First-principles data

r²SCAN gives CdGa4Bi4O in R3m, no. 160 a volume of 28.8 Å^3/atom.

r2SCAN+D3(BJ) predicts that TiGe2O6 in P-31m, no. 162 has a volume of 9.5 Å^3/atom.

GGA-PBEsol gives BaAgZn6 in P4/mmm, no. 123 a volume of 19.8 Å^3/atom.

HSE06 predicts that LaPd2Ga in R-3m, no. 166 has a volume of 20.8 Å^3/atom.

GGA-PBEsol predicts that ordered Hg0.25Zn0.75Se0.5Te0.5 in R3m, no. 160 (+1% uniaxial strain along [1-100]) has a volume of 26.7 Å^3/atom.

GGA-PBEsol gives CoPd in P4/mmm (remark: not the ground state) a volume of 12.8 Å^3/atom.

MACE-MPA-0 (machine-learned potential) predicts that Ga2AlAsP4 in Amm2, no. 38 has a volume of 21.4 Å^3/atom.

AM05 gives LiAlSnPbO6 in R3, no. 146 a volume of 11.4 Å^3/atom.

PET-OMat-S (machine-learned potential) predicts that MgVFe4 in F-43m has a volume of 12.7 Å^3/atom.

LDA gives In7Sn2 in P-31m, no. 162 a volume of 25.1 Å^3/atom.

AM05 predicts that Ba4SbTe2Cl in I4/mmm has a volume of 41.3 Å^3/atom.

GGA-PBEsol predicts that ordered AgBr0.75I0.25 in Pm-3m, no. 221 has a volume of 23.9 Å^3/atom.

r²SCAN predicts that Zr2Co in I4/mcm, no. 140 has a volume of 18.4 Å^3/atom. Measurements on it find a volume of 18.62 Å³/atom (diffraction).

PET-OMat-S+D3(BJ) (machine-learned potential) gives Li2MgGeS4 in I-4, no. 82 a volume of 20.2 Å^3/atom.

BLYP predicts that GaGeP in P3m1, no. 156 has a volume of 23.3 Å^3/atom.

GGA-PBEsol gives CoPtNi2 in P4/mmm, no. 123 a volume of 11.7 Å^3/atom.

SOGGA gives Lu4PAsBiSb in P2/m, no. 10 a volume of 24.0 Å^3/atom.

rVV10 predicts that AlZn3GaSe6 in R3m, no. 160 has a volume of 23.9 Å^3/atom.

GGA-PBEsol predicts that ordered Na0.5K0.5Br in Fm-3m, no. 225 has a volume of 27.7 Å^3/atom.

PET-OMAD-S (machine-learned potential) predicts that CaCu4In in F-43m has a volume of 15.2 Å^3/atom.

rVV10 predicts that ordered LaSBr0.5I0.5 in Pmm2, no. 25 (remark: doubtful: it relaxed to a cell whose proportions differ from the given one's by over 8%) has a volume of 34.1 Å^3/atom.

LDA gives TlMgBiBr6 in P312, no. 149 a volume of 32.2 Å^3/atom.

HSE06 gives Cu2ZnSnSe3Te in Cm, no. 8 (+2.4% biaxial strain in the (001) plane) a volume of 25.2 Å^3/atom.

r²SCAN gives WPd3 in I4/mmm, no. 139 (at 2.5 GPa) a volume of 14.6 Å^3/atom.